First-principles data

NbBi3O7 in P-1 was studied in DD-RSH-CAM with spin-orbit coupling, where its theoretical bandgap difference (lowest direct − fundamental, DD-RSH-CAM) equals 0.12 eV.
Sc2BC2 in I4/mmm was studied in r²SCAN, where its logarithmic average phonon frequency ω_log in r2SCAN equals 42.6 meV and its r2SCAN product λ⟨ω²⟩ of EPC constant and mean square phonon frequency equals 962 meV².
V2SiO4 in Fd-3m was studied in r2SCAN+U with independent particles and r2SCAN+U's gap, at long wavelengths, where its Δn(ω→0) in the IPA equals 0.012 and its index of refraction n(λ → ∞) at the independent-particle level equals 2.12.
PdBa2Si3 in Fmmm was studied in Meep, on r2SCAN, where its extinction ratio of the wire grid at 365 nm equals 26.5 dB and its pass-axis transmittance of the wire grid at 365 nm equals 65 %.
BeHf3N in Cmcm was studied in the Boltzmann equation for a metal (on r2SCAN's electron-phonon coupling, with PBEsol's spin-orbit correction), where its electron MFP at 300 K (r²SCAN, incl. SOC correction if any) equals 2.9 nm, its intrinsic (phonon-limited) resistivity ρ at 300 K equals 55.53 micro-ohm cm, its line resistivity at 8 nm linewidth and 300 K (square cross-section, r2SCAN with any spin-orbit coupling correction) equals 36.8 micro-ohm cm, its electron transport relaxation time τ_tr at 300 K (Drude model, r2SCAN, incl. any SOC correction) equals 6.5 fs, its resistivity anisotropy ρ_max/ρ_min (r2SCAN, with any spin-orbit correction) equals 3.10 and its phonon-limited resistivity at 300 K along the most conductive direction (r2SCAN, with any spin-orbit correction) equals 30.82 micro-ohm cm.
Within r2SCAN, from the optical spectrum, Ga3ZnCa2 in P-6m2 is found to have an intraband plasma energy ħω_p of 4.86 eV.
Within Meep, on r2SCAN, Pd2Y3Si3 in Cmcm is found to have an extinction ratio of the wire grid at 248 nm of 29.7 dB and a pass-axis transmittance of the wire grid at 248 nm of 45 %.
ScHf2Sn in P4/mmm was studied in r²SCAN, where its crystal density equals 9.97 g/cm3, its E_coh equals 5.30 eV per atom and its Fermi-level density of states equals 1.209 per eV per atom.
Within HSE06, Al6Ca4O12S in I-43m is found to have a four-phonon scattering fraction for heat-carrying phonons at 300 K (BTE, HSE06) of 12.8 %.
α-Ge3N4 was studied in DD-r2SCANH with spin-orbit coupling, where its theoretical energy band gap equals 4.5 eV.
Within r²SCAN, CuAsO4 in Cmcm is found to have a ΔE_f of -0.9 eV per atom.
Within r2SCAN+rVV10, RhAgK2I6 in P-3m1 is found to have a mean atomic volume of 38 Å^3/atom.
the η-Sn4Au (0 1 0) surface in Ccce was studied in r²SCAN, where its surface energy γ equals 0.4 J m-2.
MoNbTe4 in P-6m2 was studied in rev-vdW-DF2, where its theoretical energy band gap equals 0.0 eV.
Within r²SCAN, Ti4CN3 in R-3m is found to have a degree of current spin polarization (negative when minority-spin dominated) of 0.00 %, a smallest principal plasma frequency of 5.54 eV, a maximum directional plasma frequency ω_p,max of 6.54 eV, a ρ × λ of 8.4 10⁻¹⁶ Ω m², a best-axis resistivity scaling figure of merit ρ_0 × λ of 7.7 10⁻¹⁶ Ω m² and a ρλ figure of merit along the least favorable axis of 10.3 10⁻¹⁶ Ω m².
Within r2SCAN+rVV10, Si(CN2)2 in Pn-3m is found to have a ΔE_f of -0.2 eV per atom.
beta-Bi2O3 was studied in r2SCANh, of the electrons alone, at long wavelengths, where its birefringence equals 0.020 and its refractive index equals 2.315. As measured, Bi2O3 (P21/c) has a refractive index of 2.45 (at 589 nm).
Within r2SCAN, intrinsic part, bands filled at 300 K, Ta7AlN8 in Fm-3m is found to have a collinear spin Hall conductivity from r2SCAN with spins parallel to the spin current of 0 ħ/e S/cm and a spin Hall conductivity σ_SH from the r2SCAN meta-GGA of -552 ħ/e S/cm.
Au2TeS in Cm was studied in r2SCAN+D4, where its crystal density equals 9.30 g/cm3 and its formation energy ΔE_cp relative to the most competing phases equals 23 meV per atom.
Within r²SCAN, CuSb in P63/mmc is found to have a K_0 of 93 GPa.
Zn2Na3SbO6 in C2/m was studied in HSE06, with r2SCAN's spin-orbit correction, where its theoretical absorber energy bandgap (E_g) in the photodiode equals 4.00 eV.
Within r2SCAN+rVV10 with the gap of HSE06, with independent particles, alpha-Bi2Te3 is found to have an imaginary refractive index k of the film at 193 nm of 0.99 and a film refractive index at 193 nm of 1.16.
VTi2C3 in Immm was studied in phonons alone in r2SCAN, at 300 K, where its electron MFP at 300 K (r²SCAN, incl. SOC correction if any) equals 4.6 nm and its intrinsic (phonon-limited) resistivity ρ at 300 K equals 27.41 micro-ohm cm.
Within HSE06+D3, Ag2HgSnTe4 in I-42m is found to have a mean atomic volume of 32 Å^3/atom.
theta-CuAl2 in I4/mcm was studied in r²SCAN, where its crystal density equals 4.52 g/cm3, its formation energy ΔE_cp relative to the most competing phases equals 52 meV per atom, its E_coh equals 3.85 eV per atom and its Fermi-level density of states equals 0.32 per eV per atom. When CuAl2 (I4/mcm) is measured, the density is 4.35 g/cm³.
the Al2ZnNi5 (2 0 1) surface in Pbam (non-spin-polarized) was studied in r2SCAN+rVV10, where its WF equals 5.0 eV.
Sn2ZnTb in P4/nmm was studied in r²SCAN, where its ΔE_f equals -0.5 eV per atom.
CdClF in P4/nmm was studied in r2SCAN+rVV10, where its magnetization M equals 0.0 μB/atom.
Sc4GeTe4 in P-3m1 was studied in r2SCAN+D4, where its crystal density equals 5.23 g/cm3 and its Fermi-level density of states equals 0.096 per eV per atom.
Within evGW0 from r2SCAN, orthorhombic MgSiN2 is found to have a smallest direct gap from eigenvalue self-consistent GW0 of 6.94 eV. As measured, MgSiN2 (Pna21) has a smallest direct gap of 6.35 eV (film, optical transmittance).
Cu2ZnSnS4 in I-4 was studied in r2SCAN, from the elastic constants, where its polycrystalline longitudinal sound velocity equals 5.10 km s⁻¹, its shear-wave speed in the polycrystal equals 2.64 km s⁻¹ and its elastic Debye temperature equals 321 K. In the lab, it shows a Debye temperature of 302 K (single crystal, calorimetric, heat capacity below 7 K).
Within r²SCAN, Th3B2C3 in P2/m is found to have a G of 82 GPa and a Young's modulus E of 201 GPa.